Compound & Symmetry & Case & Method & Remark & Result & experiment \\
\hline
Sr2CuCrO4 & P4/mmm & - & PBEsol & not the ground state & lattice parameter a 3.927 Å; cell length c 6.859 Å; mass density 5.569 g/cm3; avg. NN distance rNN 2.113 Å & - \\
TiO2-II & Pbcn & - & PBEsol & - & lattice parameter a 4.538 Å; unit cell dimension b 5.495 Å; cell length c 4.879 Å; mass density 4.361 g/cm3; avg. NN distance rNN 1.867 Å; distance from titanium to the closest atom in its first coordination shell 1.867 Å & a = 4.531, b = 5.501, c = 4.906 Å (powder, on the paper's own axes), density 4.37 g/cm³ (srilankite) \\
PtAgCu3 & R3m & +2.4% biaxial strain parallel to (11-20) & PBE & - & lattice parameter a 2.773 Å; cell length c 33.37 Å; mass density 11.30 g/cm3; avg. NN distance rNN 2.643 Å; distance from platinum to the closest atom in its first coordination shell 2.690 Å; maximum first-shell Pt–neighbour separation r_max 2.773 Å & - \\
Ba2SrTi3O9 & Amm2 & - & PBEsol & - & lattice parameter a 3.943 Å; unit cell dimension b 5.617 Å; cell length c 16.87 Å; mass density 5.776 g/cm3; avg. NN distance rNN 2.075 Å & - \\